DFT-LDA gives olivine LiNiPO4 (remark: the highest of several in any direction) a ν_LO(Γ) of 1135 cm^-1.

In the lab, K2FeGe3Se8 (P21) shows a volume of 28.22 Å³/atom (153 K, diffraction). HSE06+D3 gives K2FeGe3Se8 (space group P21, no. 4) (remark: D3 may have made this false) an atomic volume of 27 Å^3/atom.